Within r²SCAN, monoclinic NbAg<sub>8</sub>Ge<sub>7</sub>Si<sub>8</sub>P<sub>24</sub> (Cm) is found to have a shear modulus of elasticity of 39 GPa and a modulus of elasticity of 101 GPa.

Within r2SCAN+rVV10, tetragonal Th<sub>5</sub>GeSb<sub>4</sub> (I4/m) is found to have a shear modulus of elasticity of 40 GPa and a modulus of elasticity of 105 GPa.

Experiment gives La4Ti3O12 (R-3) an optical gap of 3.9 eV (at an unstated temperature, from a diffuse-reflectance Tauc plot, on a powder). Within G₀W₀@r2SCAN, La4Ti3O12 (R-3) is found to have a calculated E<sub>g</sub> (G0W0) of 4.90 eV.

orthorhombic TaCo<sub>47</sub>Ga<sub>16</sub> (Fmm2) was studied in r²SCAN, where its largest atom-resolved magnetic moment equals 2.19 μB, its J<sub>s</sub> equals 1.22 T, its absolute value of the spin polarization at E<sub>F</sub> equals 48 % and its energy change from FM to the most stable non-FM ordering equals 31 meV per magnetic atom.